Relaxed structures from a DFT study of interstitial W in Si2CN4 (Aea2)

They can include metastable forms and reference structures, such as a clean host or a free molecule. Learned potentials proposed many of the starting structures, and made any amorphous part.

A periodic cell (24 C, 96 N, 48 Si and 1 W atoms), relaxed in r2SCAN with forces of up to 0.14 eV/Å left:
169
Lattice="0 -13.9259 0 0 0 -14.5487 10.9346 -6.963 -7.2743" pbc="T T T"
N 10.849 -19.837 -21.647
N 10.258 -17.168 -21.085
Si 7.652 -18.034 -19.409
Si 10.427 -16.811 -19.416
Si 8.782 -9.731 -19.403
N 10.834 -15.183 -19.17
C 8.238 -6.919 -19.168
N 7.976 -5.744 -19.151
N 8.492 -8.098 -19.111
N 8.895 -17.104 -18.654
N 7.539 -10.677 -18.66
N 10.277 -10.167 -18.652
Si 8.739 -16.736 -16.982
Si 7.704 -11.082 -16.995
Si 4.924 -9.804 -16.958
Si 10.435 -9.78 -16.976
Si 6 -4.155 -16.983
C 8.224 -13.911 -16.772
N 8.099 -12.712 -16.776
N 8.344 -15.111 -16.705
N 10.856 -8.165 -16.746
C 5.439 -6.975 -16.717
N 5.626 -5.781 -16.721
N 5.247 -8.165 -16.648
N 2.799 -15.205 -16.263
N 7.51 -17.702 -16.228
N 10.252 -17.091 -16.233
N 6.184 -10.754 -16.232
N 3.427 -10.245 -16.23
N 8.912 -10.115 -16.226
N 4.776 -3.187 -16.226
C 2.643 -13.881 -16.1
Si 7.662 -18.043 -14.551
Si 4.9 -16.761 -14.564
Si 10.405 -16.731 -14.558
Si 0.486 -11.277 -14.565
Si 6.046 -11.125 -14.562
Si 3.236 -9.939 -14.556
Si 8.752 -9.752 -14.55
Si 2.18 -4.332 -14.57
N 4.827 -15.051 -14.278
N 10.749 -15.098 -14.301
W 2.381 -14.977 -14.28
C 0.575 -13.956 -14.349
C 5.336 -13.928 -14.338
C 10.93 -13.907 -14.297
N 5.786 -12.822 -14.348
N 2.872 -8.302 -14.266
N 8.386 -8.121 -14.299
C 2.766 -7.108 -14.299
C 8.168 -6.936 -14.302
N 2.681 -5.899 -14.264
N 0.375 -1.351 -14.297
N 7.935 -5.753 -14.244
N 6.153 -17.614 -13.787
N 8.892 -17.101 -13.799
N 2.025 -10.899 -13.817
N 7.534 -10.726 -13.795
N 4.77 -10.262 -13.802
N 10.261 -10.111 -13.795
N 0.674 -3.981 -13.798
N 3.345 -3.238 -13.842
C 2.646 -13.828 -12.498
N 2.788 -15.138 -12.29
Si 8.741 -16.728 -12.119
Si 2.213 -11.214 -12.124
Si 7.696 -11.071 -12.109
Si 4.923 -9.804 -12.145
Si 10.431 -9.764 -12.115
Si 0.528 -4.23 -12.094
Si 5.99 -4.117 -12.117
Si 3.229 -2.853 -12.12
N 5.276 -8.145 -11.993
C 5.438 -6.949 -11.978
N 8.37 -15.093 -11.885
C 8.224 -13.895 -11.892
N 5.592 -5.75 -11.926
N 8.072 -12.699 -11.848
N 10.864 -8.163 -11.82
C 0.043 -7.029 -11.838
N 2.619 -12.814 -11.743
N 0.193 -5.834 -11.71
N 7.497 -17.675 -11.374
N 10.249 -17.108 -11.377
N 0.692 -10.816 -11.371
N 6.177 -10.708 -11.371
N 3.414 -10.166 -11.397
N 8.908 -10.092 -11.365
N 2.043 -3.813 -11.354
N 4.75 -3.151 -11.383
Si 7.655 -18.038 -9.694
Si 10.439 -16.806 -9.689
Si 4.918 -16.697 -9.7
Si 0.539 -11.122 -9.687
Si 6.025 -11.062 -9.692
Si 3.269 -9.79 -9.724
Si 8.778 -9.738 -9.682
Si 2.216 -4.153 -9.668
N 5.241 -15.059 -9.493
C 5.467 -13.874 -9.48
N 2.905 -8.152 -9.493
C 2.762 -6.958 -9.468
N 7.959 -5.754 -9.468
N 10.871 -15.19 -9.405
C 0.037 -13.928 -9.441
N 5.703 -12.696 -9.409
N 8.493 -8.105 -9.37
C 8.234 -6.926 -9.441
N 2.629 -5.76 -9.384
N 0.144 -12.73 -9.338
N 8.897 -17.101 -8.953
N 4.786 -10.114 -8.954
N 6.145 -17.642 -8.946
N 2.052 -10.73 -8.948
N 7.538 -10.685 -8.944
N 10.285 -10.169 -8.946
N 0.694 -3.803 -8.936
N 3.413 -3.143 -8.943
Si 8.763 -16.723 -7.277
Si 2.217 -11.07 -7.271
Si 7.71 -11.052 -7.272
Si 10.49 -9.835 -7.269
Si 4.947 -9.731 -7.281
Si 0.54 -4.134 -7.254
Si 5.985 -4.076 -7.265
Si 3.255 -2.775 -7.263
C 5.456 -6.898 -7.054
N 2.858 -15.086 -7.008
N 8.454 -15.067 -7.038
C 2.725 -13.888 -7.03
C 8.277 -13.873 -7.043
N 2.591 -12.692 -6.992
N 8.113 -12.674 -6.992
N 5.302 -8.095 -7.043
N 0.17 -5.752 -6.956
N 5.607 -5.703 -7.009
N 7.5 -17.636 -6.525
N 0.701 -10.707 -6.527
N 6.19 -10.679 -6.533
N 3.438 -10.103 -6.52
N 8.941 -10.057 -6.54
N 2.056 -3.766 -6.511
N 4.767 -3.113 -6.501
Si 0.544 -11.1 -4.857
Si 6.025 -11.048 -4.862
Si 4.92 -16.675 -4.82
Si 3.263 -9.772 -4.833
Si 2.221 -4.125 -4.836
C 0.036 -13.924 -4.622
C 5.477 -13.867 -4.597
N 0.133 -12.725 -4.649
N 5.679 -12.681 -4.615
N 2.876 -8.138 -4.576
C 2.769 -6.937 -4.6
N 2.672 -5.732 -4.564
N 5.294 -15.059 -4.522
N 6.137 -17.672 -4.096
N 2.055 -10.762 -4.099
N 4.793 -10.109 -4.097
N 0.686 -3.822 -4.108
N 3.387 -3.088 -4.069
Si 2.213 -11.254 -2.432
Si 0.523 -4.214 -2.444
Si 3.229 -2.825 -2.377
N 2.604 -12.885 -2.324
C 0.014 -7.027 -2.19
N 0.092 -5.821 -2.186
N 0.685 -10.858 -1.691
N 2.056 -3.92 -1.689

A periodic cell (24 C, 96 N, 48 Si and 1 W atoms, charge -2), relaxed in r2SCAN with forces of up to 0.13 eV/Å left:
169
Lattice="0 -13.9259 0 0 0 -14.5487 10.9346 -6.963 -7.2743" pbc="T T T"
N 10.747 -8.114 -21.604
N 10.224 -17.093 -21.102
Si 7.715 -18.019 -19.406
Si 10.477 -16.612 -19.439
Si 8.758 -9.758 -19.383
N 10.918 -15.026 -19.338
C 8.266 -6.924 -19.152
N 8.095 -5.729 -19.151
N 8.447 -8.117 -19.094
N 6.181 -17.693 -18.659
N 8.926 -17.027 -18.673
N 7.515 -10.702 -18.639
N 10.266 -10.176 -18.631
Si 8.747 -16.741 -16.986
Si 7.67 -11.105 -16.967
Si 4.935 -9.78 -16.975
Si 10.439 -9.824 -16.955
Si 6 -4.136 -16.986
N 7.997 -12.746 -16.752
N 5.355 -8.151 -16.808
C 5.461 -6.952 -16.786
C 8.193 -13.935 -16.736
N 10.814 -8.193 -16.689
N 5.585 -5.752 -16.731
N 8.366 -15.126 -16.648
N 7.52 -17.725 -16.241
N 10.244 -17.136 -16.222
N 6.168 -10.722 -16.21
N 8.922 -10.188 -16.209
N 3.436 -10.138 -16.215
N 4.788 -3.149 -16.241
Si 7.625 -18.112 -14.561
Si 4.937 -16.714 -14.562
Si 10.374 -16.785 -14.543
Si 0.554 -11.052 -14.541
Si 5.974 -11.057 -14.523
Si 8.752 -9.829 -14.533
Si 3.291 -9.615 -14.544
N 3.005 -7.98 -14.534
Si 2.196 -4.169 -14.497
N 5.347 -15.09 -14.319
C 10.931 -13.972 -14.308
C 0.034 -13.889 -14.323
C 5.459 -13.888 -14.33
N 0.26 -12.706 -14.265
N 5.572 -12.689 -14.286
N 8.411 -8.195 -14.292
C 8.173 -7.013 -14.32
N 7.954 -5.827 -14.307
N 10.686 -15.15 -14.242
N 2.465 -5.731 -13.999
N 6.12 -17.718 -13.816
N 8.859 -17.175 -13.802
N 7.523 -10.783 -13.789
N 2.051 -10.621 -13.808
N 10.271 -10.206 -13.796
N 4.802 -10.06 -13.777
C 2.899 -6.958 -13.776
N 0.672 -3.743 -13.765
N 3.407 -3.087 -13.822
Si 8.645 -16.846 -12.127
Si 7.637 -11.15 -12.11
Si 2.23 -11.005 -12.139
Si 10.412 -9.847 -12.119
Si 4.959 -9.612 -12.092
Si 0.547 -4.194 -12.1
Si 5.839 -4.226 -12.143
Si 3.286 -2.705 -12.145
C 0.769 -7.063 -12.001
C 8.092 -14.014 -11.882
C 2.689 -13.857 -11.911
N 7.942 -12.814 -11.864
N 2.627 -12.658 -11.937
N 10.757 -8.209 -11.865
C 10.931 -7.016 -11.899
N 4.945 -5.654 -11.943
N 8.231 -15.217 -11.846
N 2.736 -15.069 -11.827
N 5.422 -8.014 -11.826
C 4.693 -6.95 -11.785
W 2.724 -6.083 -11.842
N 0.515 -5.804 -11.614
N 7.431 -17.873 -11.41
N 10.187 -17.179 -11.391
N 4.812 -16.928 -11.398
N 0.692 -10.731 -11.39
N 6.151 -10.696 -11.37
N 8.911 -10.239 -11.364
N 3.426 -10.057 -11.368
N 2.156 -3.829 -11.421
C 2.659 -7.045 -9.958
Si 7.611 -18.131 -9.714
Si 10.368 -16.79 -9.724
Si 4.939 -16.672 -9.701
Si 0.539 -11.115 -9.727
Si 5.962 -11.035 -9.7
Si 8.747 -9.821 -9.702
Si 3.208 -9.671 -9.691
Si 2.286 -4.197 -9.683
N 2.856 -5.767 -9.606
N 10.706 -15.151 -9.507
C 10.907 -13.964 -9.489
N 0.154 -12.758 -9.488
N 8.428 -8.181 -9.483
C 8.169 -7.005 -9.463
C 0.017 -0.03 -9.48
C 5.447 -13.864 -9.42
N 5.578 -12.668 -9.433
N 7.932 -5.825 -9.367
N 5.315 -15.063 -9.335
N 2.77 -8.115 -9.261
N 6.126 -17.688 -8.954
N 8.855 -17.163 -8.985
N 2.049 -10.777 -8.963
N 0.742 -3.827 -8.954
N 3.418 -3.11 -8.953
N 7.498 -10.733 -8.939
N 10.258 -10.173 -8.934
N 4.756 -10.068 -8.944
Si 8.723 -16.743 -7.313
Si 2.191 -11.105 -7.292
Si 7.664 -11.089 -7.264
Si 10.403 -9.758 -7.262
Si 4.91 -9.747 -7.27
Si 0.568 -4.193 -7.282
Si 5.988 -4.13 -7.276
Si 3.263 -2.806 -7.269
N 8.323 -15.105 -7.136
C 8.197 -13.908 -7.081
C 2.712 -13.928 -7.003
N 2.552 -12.735 -6.994
N 8.057 -12.711 -6.984
C 5.45 -6.947 -7.001
N 0.222 -5.823 -7.022
N 5.615 -5.753 -7.002
N 2.865 -15.124 -6.941
N 5.303 -8.141 -6.91
N 7.505 -17.686 -6.534
N 0.674 -10.77 -6.523
N 6.142 -10.731 -6.529
N 3.408 -10.159 -6.516
N 8.88 -10.108 -6.515
N 2.067 -3.807 -6.519
N 4.779 -3.157 -6.52
Si 0.513 -11.144 -4.852
Si 6.009 -11.091 -4.855
Si 4.942 -16.741 -4.843
Si 3.25 -9.81 -4.844
Si 2.223 -4.167 -4.842
N 5.285 -15.109 -4.567
C 5.485 -13.92 -4.612
N 0.173 -12.786 -4.604
N 5.685 -12.732 -4.596
N 2.884 -8.182 -4.571
C 2.744 -6.987 -4.608
N 2.602 -5.79 -4.585
N 2.021 -10.764 -4.093
N 4.765 -10.174 -4.097
N 0.712 -3.816 -4.08
N 3.432 -3.194 -4.09
Si 2.211 -11.095 -2.405
Si 0.546 -4.187 -2.399
Si 3.253 -2.837 -2.411
N 2.838 -15.138 -2.168
C 2.71 -13.937 -2.194
N 2.575 -12.739 -2.169
N 0.147 -5.808 -2.167
N 0.679 -10.75 -1.686
N 2.063 -3.835 -1.65

A periodic cell (24 C, 96 N and 48 Si atoms), relaxed in r2SCAN:
168
Lattice="0 -13.9259 0 0 0 -14.5487 10.9346 -6.963 -7.2743" pbc="T T T"
N 10.749 -8.148 -21.597
N 10.239 -17.108 -21.079
Si 7.664 -18.066 -19.401
Si 10.397 -16.744 -19.402
Si 8.736 -9.777 -19.398
C 10.933 -13.923 -19.171
C 8.206 -6.959 -19.162
N 10.77 -15.117 -19.144
N 8.383 -8.151 -19.118
N 8.034 -5.767 -19.145
N 7.513 -10.737 -18.652
N 8.885 -17.103 -18.648
N 10.249 -10.142 -18.647
Si 8.729 -16.756 -16.968
Si 7.665 -11.114 -16.98
Si 4.938 -9.781 -16.985
Si 10.407 -9.796 -16.969
Si 5.986 -4.143 -16.976
C 5.46 -6.959 -16.752
N 8.366 -15.132 -16.677
C 8.193 -13.94 -16.737
N 8.02 -12.747 -16.738
N 5.332 -8.158 -16.744
N 10.783 -8.174 -16.682
N 5.589 -5.761 -16.702
N 7.505 -17.727 -16.228
N 10.246 -17.123 -16.225
N 6.151 -10.75 -16.23
N 8.891 -10.162 -16.224
N 3.421 -10.126 -16.231
N 4.777 -3.166 -16.225
Si 7.649 -18.098 -14.552
Si 5.989 -11.104 -14.554
Si 3.268 -9.761 -14.555
Si 10.392 -16.778 -14.546
Si 4.935 -16.734 -14.549
Si 0.536 -11.103 -14.549
Si 8.736 -9.811 -14.547
Si 2.204 -4.126 -14.543
N 5.332 -15.115 -14.283
N 10.727 -15.149 -14.255
C 0.005 -13.921 -14.322
C 5.459 -13.917 -14.313
N 0.196 -12.732 -14.263
N 5.585 -12.719 -14.281
N 8.394 -8.181 -14.266
N 2.907 -8.133 -14.295
C 8.183 -6.995 -14.31
C 2.745 -6.939 -14.306
N 7.97 -5.809 -14.295
N 2.584 -5.746 -14.257
N 6.143 -17.713 -13.799
N 8.882 -17.157 -13.8
N 7.508 -10.768 -13.803
N 2.045 -10.72 -13.805
N 10.246 -10.193 -13.801
N 4.783 -10.124 -13.805
N 0.687 -3.769 -13.798
N 3.417 -3.148 -13.799
Si 8.724 -16.785 -12.128
Si 2.204 -11.093 -12.133
Si 7.66 -11.139 -12.128
Si 4.938 -9.778 -12.126
Si 10.404 -9.823 -12.128
Si 0.534 -4.14 -12.126
Si 5.979 -4.144 -12.123
Si 3.262 -2.799 -12.12
N 8.338 -15.161 -11.867
C 8.175 -13.967 -11.899
C 2.731 -13.911 -11.89
N 8.006 -12.773 -11.873
N 2.595 -12.714 -11.89
N 10.771 -8.195 -11.869
C 5.443 -6.957 -11.882
N 0.163 -5.767 -11.866
N 5.565 -5.759 -11.854
N 2.868 -15.109 -11.832
N 5.317 -8.156 -11.847
N 7.501 -17.746 -11.376
N 10.24 -17.147 -11.382
N 6.151 -10.753 -11.378
N 0.686 -10.747 -11.383
N 8.892 -10.19 -11.38
N 3.42 -10.128 -11.377
N 2.05 -3.781 -11.378
N 4.781 -3.151 -11.373
Si 7.65 -18.097 -9.697
Si 10.395 -16.773 -9.711
Si 4.932 -16.733 -9.693
Si 0.532 -11.118 -9.709
Si 5.991 -11.102 -9.7
Si 3.261 -9.777 -9.7
Si 8.736 -9.808 -9.712
Si 2.207 -4.144 -9.704
N 10.746 -15.14 -9.463
C 5.453 -13.919 -9.452
N 0.16 -12.747 -9.464
N 8.39 -8.174 -9.483
C 2.736 -6.961 -9.463
C 8.182 -6.988 -9.47
C 0.004 -0.017 -9.466
N 5.306 -15.114 -9.399
N 5.596 -12.722 -9.441
N 2.871 -8.159 -9.422
N 2.6 -5.764 -9.442
N 7.972 -5.802 -9.399
N 8.884 -17.141 -8.958
N 2.046 -10.758 -8.958
N 7.509 -10.756 -8.951
N 10.245 -10.168 -8.954
N 4.779 -10.124 -8.953
N 0.689 -3.808 -8.954
N 3.415 -3.168 -8.95
N 6.143 -17.708 -8.95
Si 8.726 -16.755 -7.288
Si 2.203 -11.119 -7.282
Si 7.67 -11.11 -7.274
Si 4.933 -9.779 -7.273
Si 10.397 -9.782 -7.283
Si 0.54 -4.179 -7.28
Si 5.991 -4.141 -7.274
Si 3.259 -2.824 -7.27
N 8.352 -15.122 -7.07
C 8.201 -13.927 -7.058
N 2.874 -15.132 -6.985
C 2.73 -13.937 -7.036
N 2.585 -12.741 -7.025
N 8.052 -12.731 -6.989
N 5.301 -8.156 -6.98
C 0.001 -7 -7.035
C 5.458 -6.961 -7.029
N 0.209 -5.814 -7.029
N 5.614 -5.767 -7.016
N 7.505 -17.705 -6.526
N 0.687 -10.774 -6.53
N 6.151 -10.753 -6.533
N 3.415 -10.145 -6.532
N 8.885 -10.136 -6.526
N 2.048 -3.803 -6.526
N 4.775 -3.175 -6.523
Si 0.533 -11.141 -4.854
Si 6.003 -11.11 -4.857
Si 3.259 -9.797 -4.855
Si 4.927 -16.744 -4.847
Si 2.207 -4.163 -4.85
N 5.286 -15.12 -4.57
C 5.469 -13.929 -4.612
N 0.177 -12.772 -4.596
N 5.655 -12.739 -4.593
N 2.88 -8.176 -4.578
C 2.741 -6.979 -4.614
N 2.603 -5.782 -4.587
C 0.006 -0.04 -4.624
N 6.149 -17.709 -4.102
N 2.044 -10.767 -4.104
N 4.775 -10.156 -4.108
N 0.69 -3.821 -4.098
N 3.414 -3.184 -4.099
Si 2.208 -11.108 -2.424
Si 0.538 -4.17 -2.418
Si 3.259 -2.817 -2.425
N 2.874 -15.12 -2.159
C 2.738 -13.923 -2.184
C 0.002 -6.988 -2.191
N 2.603 -12.726 -2.147
N 0.191 -5.798 -2.134
N 0.689 -10.757 -1.679
N 2.047 -3.785 -1.673

A periodic cell (24 C, 96 N, 48 Si and 1 W atoms, charge -3, atomic moments summing to 0.8 μB), relaxed in r2SCAN with forces of up to 0.12 eV/Å left:
169
Lattice="0 -13.9259 0 0 0 -14.5487 10.9346 -6.963 -7.2743" pbc="T T T"
C 10.913 -20.844 -21.603
N 10.75 -8.113 -21.621
N 10.253 -17.031 -21.073
Si 7.735 -17.995 -19.388
Si 10.52 -16.531 -19.393
Si 8.756 -9.735 -19.393
C 8.229 -6.904 -19.16
N 10.842 -12.71 -19.128
N 8.344 -8.106 -19.148
N 8.108 -5.704 -19.113
N 8.937 -17.002 -18.657
N 10.284 -10.047 -18.656
N 6.19 -17.675 -18.649
N 7.528 -10.706 -18.644
Si 8.765 -16.72 -16.975
Si 7.679 -11.1 -16.973
Si 4.925 -9.791 -16.972
Si 10.439 -9.802 -16.968
Si 6.018 -4.135 -16.978
N 5.311 -8.152 -16.799
C 5.459 -6.958 -16.785
C 8.206 -13.921 -16.709
N 7.988 -12.736 -16.714
C 10.93 -6.992 -16.693
N 5.626 -5.762 -16.748
N 8.384 -15.11 -16.614
N 10.818 -8.192 -16.597
N 7.533 -17.708 -16.23
N 10.264 -17.124 -16.214
N 6.172 -10.716 -16.219
N 3.436 -10.194 -16.219
N 8.918 -10.165 -16.22
N 4.792 -3.17 -16.228
N 2.864 -8.053 -14.591
Si 7.641 -18.082 -14.547
Si 10.401 -16.784 -14.54
Si 4.929 -16.729 -14.546
Si 0.531 -11.053 -14.514
Si 5.971 -11.053 -14.534
Si 8.751 -9.803 -14.547
Si 3.249 -9.668 -14.549
Si 2.215 -4.243 -14.486
N 5.3 -15.089 -14.317
C 5.451 -13.891 -14.332
N 0.131 -12.687 -14.261
N 5.602 -12.695 -14.295
N 8.423 -8.166 -14.295
C 8.192 -6.982 -14.315
N 7.984 -5.795 -14.296
N 10.743 -15.161 -14.223
N 2.567 -5.785 -13.95
N 6.142 -17.692 -13.796
N 8.883 -17.15 -13.793
N 7.518 -10.752 -13.805
N 2.058 -10.723 -13.803
N 10.264 -10.194 -13.801
N 4.781 -10.074 -13.797
N 0.693 -3.74 -13.799
N 3.411 -3.137 -13.813
C 2.738 -7.112 -13.721
Si 8.684 -16.795 -12.121
Si 2.214 -11.074 -12.126
Si 7.64 -11.107 -12.126
Si 10.421 -9.841 -12.125
Si 4.936 -9.612 -12.114
Si 0.456 -4.212 -12.139
Si 5.877 -4.194 -12.117
Si 3.245 -2.787 -12.133
N 8.312 -15.156 -11.865
C 8.146 -13.958 -11.901
C 2.633 -13.94 -11.888
N 7.975 -12.762 -11.884
N 2.588 -12.738 -11.902
N 10.794 -8.207 -11.879
N 0.119 -8.061 -11.916
N 5.397 -8.017 -11.889
C 0.657 -6.861 -11.88
C 4.725 -6.901 -11.885
N 5.111 -5.636 -11.86
N 2.658 -15.153 -11.816
W 2.745 -6.202 -11.834
N 7.461 -17.776 -11.391
N 10.215 -17.153 -11.377
N 4.795 -16.926 -11.391
N 0.677 -10.779 -11.388
N 6.154 -10.68 -11.382
N 8.912 -10.2 -11.376
N 3.433 -10.137 -11.369
N 2.108 -3.933 -11.436
C 2.742 -7.21 -10.007
Si 7.628 -18.094 -9.71
Si 10.385 -16.789 -9.7
Si 4.906 -16.714 -9.694
Si 0.534 -11.132 -9.725
Si 5.994 -11.077 -9.721
Si 3.236 -9.768 -9.689
Si 8.753 -9.801 -9.709
N 2.623 -5.902 -9.66
Si 2.226 -4.298 -9.702
N 10.713 -15.151 -9.474
C 10.902 -13.963 -9.474
N 5.671 -12.733 -9.507
N 8.431 -8.162 -9.47
C 8.182 -6.983 -9.48
C 5.439 -13.912 -9.43
N 0.102 -12.755 -9.44
N 7.958 -5.801 -9.416
N 5.206 -15.091 -9.287
N 2.85 -8.213 -9.21
N 8.873 -17.152 -8.957
N 2.056 -10.851 -8.957
N 7.516 -10.732 -8.952
N 10.267 -10.157 -8.953
N 0.71 -3.842 -8.963
N 3.406 -3.246 -8.957
N 6.138 -17.681 -8.946
N 4.77 -10.175 -8.935
Si 8.745 -16.726 -7.283
Si 2.197 -11.155 -7.282
Si 7.681 -11.082 -7.272
Si 4.917 -9.785 -7.278
Si 10.423 -9.761 -7.278
Si 0.545 -4.198 -7.29
Si 6.01 -4.144 -7.272
Si 3.256 -2.872 -7.288
N 8.304 -15.103 -7.109
C 8.193 -13.904 -7.078
N 2.854 -15.175 -7.025
C 2.704 -13.979 -7.024
N 2.545 -12.786 -6.954
N 8.045 -12.709 -7.019
N 5.298 -8.163 -6.965
C 0.003 -7.011 -7.022
C 5.465 -6.97 -7.03
N 0.174 -5.818 -7.007
N 5.655 -5.777 -7.015
N 7.521 -17.684 -6.521
N 0.685 -10.789 -6.516
N 6.163 -10.732 -6.523
N 3.42 -10.203 -6.514
N 8.894 -10.101 -6.526
N 2.051 -3.836 -6.517
N 4.772 -3.2 -6.519
Si 6.024 -11.096 -4.853
Si 4.936 -16.754 -4.847
Si 0.517 -11.144 -4.842
Si 3.257 -9.839 -4.846
Si 2.217 -4.192 -4.842
N 5.247 -15.108 -4.605
C 5.472 -13.923 -4.627
N 0.142 -12.776 -4.584
N 5.685 -12.737 -4.593
N 2.868 -8.212 -4.592
C 2.729 -7.017 -4.62
N 2.586 -5.819 -4.591
C 0 -0.047 -4.622
N 2.032 -10.794 -4.088
N 4.775 -10.176 -4.099
N 0.709 -3.827 -4.085
N 3.434 -3.225 -4.087
Si 2.203 -11.133 -2.4
Si 0.547 -4.19 -2.399
Si 3.255 -2.88 -2.401
N 2.822 -15.183 -2.165
C 2.682 -13.983 -2.193
N 2.528 -12.788 -2.174
N 0.121 -5.804 -2.171
N 0.684 -10.763 -1.669
N 2.074 -3.89 -1.652

A periodic cell (24 C, 96 N, 48 Si and 1 W atoms, charge -1, atomic moments summing to 0.9 μB), relaxed in r2SCAN with forces of up to 0.12 eV/Å left:
169
Lattice="0 -13.9259 0 0 0 -14.5487 10.9346 -6.963 -7.2743" pbc="T T T"
N 10.774 -8.15 -21.57
N 10.217 -17.102 -21.084
Si 7.644 -18.102 -19.405
Si 10.358 -16.738 -19.411
Si 8.751 -9.815 -19.402
N 10.604 -15.046 -19.185
C 8.233 -6.995 -19.16
N 8.001 -5.811 -19.161
N 8.477 -8.176 -19.099
N 7.511 -10.749 -18.652
N 8.865 -17.137 -18.647
N 10.258 -10.252 -18.643
Si 8.709 -16.783 -16.963
Si 7.659 -11.121 -16.971
Si 4.919 -9.789 -16.98
Si 10.426 -9.826 -16.973
Si 5.968 -4.158 -16.963
N 5.336 -8.163 -16.787
N 10.81 -8.188 -16.782
C 5.434 -6.965 -16.752
N 8.336 -15.152 -16.708
C 8.176 -13.956 -16.75
N 8.021 -12.76 -16.742
N 5.551 -5.765 -16.68
N 7.49 -17.748 -16.215
N 10.226 -17.146 -16.224
N 6.153 -10.739 -16.227
N 8.91 -10.182 -16.23
N 3.413 -10.132 -16.223
N 4.778 -3.14 -16.232
Si 4.938 -16.68 -14.561
Si 8.747 -9.806 -14.553
Si 3.247 -9.623 -14.553
Si 7.618 -18.099 -14.529
Si 10.374 -16.779 -14.548
Si 0.542 -11.087 -14.538
Si 5.96 -11.037 -14.535
N 2.861 -8.01 -14.463
Si 2.26 -4.177 -14.509
N 5.37 -15.063 -14.331
N 10.702 -15.146 -14.274
C 10.929 -13.964 -14.326
C 0.017 -13.918 -14.303
C 5.457 -13.859 -14.324
N 5.55 -12.66 -14.258
N 8.437 -8.163 -14.339
C 8.173 -6.987 -14.306
N 0.196 -12.725 -14.247
N 7.934 -5.806 -14.234
N 2.717 -5.691 -13.939
N 6.117 -17.676 -13.794
N 8.861 -17.147 -13.798
N 2.041 -10.668 -13.811
N 7.506 -10.74 -13.807
N 10.258 -10.193 -13.803
N 4.779 -10.03 -13.814
N 0.698 -3.788 -13.806
N 3.403 -3.035 -13.817
C 2.803 -7.006 -13.675
Si 8.681 -16.785 -12.124
Si 7.633 -11.104 -12.128
Si 2.233 -10.973 -12.137
Si 10.416 -9.835 -12.123
Si 4.966 -9.576 -12.139
Si 0.582 -4.146 -12.146
Si 5.886 -4.12 -12.112
Si 3.281 -2.654 -12.143
N 8.297 -15.153 -11.855
C 8.125 -13.956 -11.897
C 2.671 -13.813 -11.873
N 7.947 -12.761 -11.884
N 2.586 -12.616 -11.854
N 10.795 -8.206 -11.87
N 5.506 -7.987 -11.926
C 0.139 -6.984 -11.905
C 4.835 -6.893 -11.895
N 2.731 -15.024 -11.825
W 2.986 -5.955 -11.833
N 0.636 -5.855 -11.845
N 5.102 -5.592 -11.818
N 7.457 -17.778 -11.395
N 10.206 -17.155 -11.385
N 4.8 -16.876 -11.383
N 0.693 -10.652 -11.383
N 6.143 -10.658 -11.392
N 8.904 -10.195 -11.378
N 3.436 -10.014 -11.392
N 2.138 -3.776 -11.416
C 2.791 -7.059 -10.037
Si 7.612 -18.106 -9.714
Si 10.371 -16.788 -9.712
Si 4.931 -16.647 -9.68
Si 0.54 -11.098 -9.723
Si 5.97 -11.027 -9.728
Si 8.749 -9.801 -9.712
Si 3.234 -9.67 -9.704
N 2.741 -5.762 -9.69
Si 2.264 -4.167 -9.678
N 0.166 -12.753 -9.56
C 0.02 -0.025 -9.553
N 10.709 -15.154 -9.464
C 10.914 -13.968 -9.456
N 5.587 -12.662 -9.494
N 8.436 -8.164 -9.454
C 8.168 -6.99 -9.472
C 5.437 -13.852 -9.422
N 7.92 -5.81 -9.412
N 5.286 -15.045 -9.281
N 2.825 -8.097 -9.29
N 6.123 -17.67 -8.955
N 8.858 -17.16 -8.964
N 2.048 -10.748 -8.973
N 7.503 -10.729 -8.96
N 4.764 -10.08 -8.952
N 0.722 -3.822 -8.96
N 10.261 -10.17 -8.948
N 3.413 -3.118 -8.94
Si 8.698 -16.766 -7.297
Si 2.191 -11.099 -7.3
Si 7.658 -11.105 -7.29
Si 4.918 -9.76 -7.275
Si 10.414 -9.782 -7.281
Si 0.551 -4.185 -7.281
Si 5.963 -4.14 -7.286
Si 3.252 -2.804 -7.255
N 8.308 -15.134 -7.066
C 8.173 -13.936 -7.076
C 2.705 -13.928 -7.022
N 2.553 -12.734 -7.041
N 8.04 -12.737 -7.025
C 5.433 -6.958 -7.024
N 0.204 -5.814 -7.038
N 5.564 -5.759 -7.044
N 2.849 -15.123 -6.938
N 5.32 -8.155 -6.921
N 7.487 -17.729 -6.53
N 0.673 -10.766 -6.53
N 6.146 -10.749 -6.538
N 3.411 -10.161 -6.524
N 8.895 -10.155 -6.531
N 2.053 -3.809 -6.521
N 4.77 -3.161 -6.514
Si 0.513 -11.14 -4.856
Si 5.996 -11.114 -4.864
Si 3.249 -9.814 -4.85
Si 4.925 -16.754 -4.835
Si 2.21 -4.177 -4.844
C 5.475 -13.941 -4.608
N 0.154 -12.776 -4.612
N 5.654 -12.75 -4.611
N 2.884 -8.188 -4.576
C 2.741 -6.993 -4.612
N 2.599 -5.796 -4.589
C 0.005 -0.047 -4.632
N 5.304 -15.134 -4.543
N 6.139 -17.736 -4.096
N 2.023 -10.773 -4.098
N 4.763 -10.181 -4.104
N 0.698 -3.834 -4.083
N 3.411 -3.192 -4.091
Si 2.2 -11.105 -2.41
Si 0.548 -4.195 -2.401
Si 3.245 -2.836 -2.413
N 2.812 -15.145 -2.16
C 2.696 -13.942 -2.188
N 2.571 -12.744 -2.161
N 0.16 -5.813 -2.124
N 0.668 -10.766 -1.677
N 2.072 -3.855 -1.654
